Within SevenNet-l3i5 (machine-learned potential), CaCu2Si2 [I4/mmm, no. 139] (remark: without LO-TO splitting) is found to have a highest zone-center phonon of 405 cm⁻¹. CuPt-ordered In0.5Ga0.5Sb was studied in PBEsol (remark: without LO-TO splitting), where its highest zone-center phonon equals 205 cm⁻¹. Within GFN1-xTB (tight binding), InGa2P2As [P3m1, no. 156] (at 6 GPa) (remark: without LO-TO splitting) is found to have a highest zone-center phonon of 380 cm⁻¹. Within PET-OMat-S (machine-learned potential), ordered Sc0.2Ga0.4Al0.4N [C2/m, no. 12] (remark: without LO-TO splitting) is found to have a highest zone-center phonon of 676 cm⁻¹. NiAg2In [P3m1, no. 156] was studied in RPBE (remark: without LO-TO splitting), where its highest zone-center phonon equals 217 cm⁻¹. Ba2TiTaO6 [P4/mmm, no. 123] (+2.25% shear strain between [100] and [001]) was studied in PBE (remark: without LO-TO splitting), where its highest zone-center phonon equals 584 cm⁻¹. potassium tetrafluoropalladate(II) [I4/mmm, no. 139] was studied in MACE-MPA-0 (machine-learned potential) (remark: without LO-TO splitting), where its highest zone-center phonon equals 448 cm⁻¹. Within SevenNet-0 (machine-learned potential), Au2GePSb [Amm2, no. 38] (remark: doubtful: it relaxed to a cell whose proportions differ from the given one's by over 8%; without LO-TO splitting) is found to have a highest zone-center phonon of 336 cm⁻¹. cubic zinc sulphide was studied in LAK (remark: without LO-TO splitting), where its highest zone-center phonon equals 272 cm⁻¹. In the lab, ZnS (F-43m) shows a highest zone-centre phonon of 277 cm⁻¹ (Raman scattering at room temperature). Within PBE, magnesium silicon arsenide [P3m1, no. 156] (remark: without LO-TO splitting) is found to have a highest zone-center phonon of 421 cm⁻¹. wurtzite boron nitride (+0.75% biaxial strain in the (0001) plane) was studied in GFN1-xTB (tight binding) (remark: without LO-TO splitting), where its highest zone-center phonon equals 1026 cm⁻¹. Experiment gives unstrained BN (hexagonal, AA' stacking, P63/mmc) a highest zone-centre phonon of 1366 cm⁻¹ (Raman spectroscopy). MgAl2O4 [Imma] (+1.2% biaxial strain in the (010) plane) was studied in rigid-ion Morse (force field) (remark: without LO-TO splitting), where its highest zone-center phonon equals 860 cm⁻¹. When unstrained MgAl2O4 (cubic spinel, Fd-3m) is measured, the highest zone-centre phonon is 768 cm⁻¹ (single crystal, confocal Raman). 3C-silicon carbide (-1% uniaxial strain along [001]) was studied in r2SCAN (remark: without LO-TO splitting), where its highest zone-center phonon equals 803 cm⁻¹. When unstrained SiC (3C (zinc blende), F-43m) is measured, the highest zone-centre phonon is 797.5 cm⁻¹ (292 K, FTIR reflectance). Within PET-OMAD-S (machine-learned potential), VTi2C2N [P-3m1, no. 164] (remark: without LO-TO splitting) is found to have a highest zone-center phonon of 705 cm⁻¹. Within LDA, ordered Cd0.5Zn0.5O [P-4m2, no. 115] (+2.4% biaxial strain in the (001) plane) (remark: without LO-TO splitting) is found to have a highest zone-center phonon of 505 cm⁻¹. calcium fluoride [Pmc21, no. 26] (+2.25% shear strain between [100] and [010]) was studied in PBE (remark: without LO-TO splitting), where its highest zone-center phonon equals 391 cm⁻¹. Measurements on unstrained CaF2 (fluorite, Fm-3m) find a highest zone-centre phonon of 323 cm⁻¹ (single crystal, 300 K, Raman spectroscopy). silicon-III (+2% biaxial strain in the (001) plane, other dimensions held) was studied in EDIP (force field) (remark: without LO-TO splitting), where its highest zone-center phonon equals 570 cm⁻¹. When unstrained Si (diamond, Fd-3m) is measured, the highest zone-centre phonon is 15.56 THz (Raman spectroscopy). Within SevenNet-0 (machine-learned potential), Ba4Sb3 [I-43d, no. 220] (remark: without LO-TO splitting) is found to have a highest zone-center phonon of 77 cm⁻¹. Within PBE, Y2GeSnO7 [Cm] (remark: without LO-TO splitting) is found to have a highest zone-center phonon of 842 cm⁻¹. CaZnTe2 [R-3m, no. 166] was studied in PET-OMat-S (machine-learned potential) (remark: without LO-TO splitting), where its highest zone-center phonon equals 184 cm⁻¹. ordered InGa0.5Al0.5O3 [R3, no. 146] was studied in MACE-MPA-0 (machine-learned potential) (remark: without LO-TO splitting), where its highest zone-center phonon equals 631 cm⁻¹. Within EAM (force field), CoPtNi2 [Pmmm, no. 47] (remark: without LO-TO splitting) is found to have a highest zone-center phonon of 294 cm⁻¹. SnPb3 [P-4m2] was studied in PBE (remark: without LO-TO splitting), where its highest zone-center phonon equals 131 cm⁻¹. Within MACE-MPA-0 (machine-learned potential), NiY2O4 [I4/mmm, no. 139] (remark: without LO-TO splitting) is found to have a highest zone-center phonon of 756 cm⁻¹.